Computed values

We ran PET-OMAD-S (machine-learned potential) on TlSe (I4/mcm) and found that its volume is 27.5 Å^3/atom. Measurements on it find a volume of 28.02 Å³/atom (diffraction).
We ran PBE on the Si_Zn^0 defect (site 2 of 2) in zinc metasilicate (ZnSiO3) (Cm) (supercell of 30 atoms) and found that its calculated largest spacing between adjacent energy levels near the Fermi level is 2.124 eV and its calculated energy separation between the highest filled and lowest empty states is 2.124 eV.
We ran PBE+D3(BJ) on a 2D form of arsenolamprite (arsenic) (5-layer-thick film) and found that its energy of cleavage is 0.68 J m⁻².
When YInN2 (yttrium indium nitride) (P4/mmm) is calculated with PBEsol, the ΔEf is -0.83 eV/atom.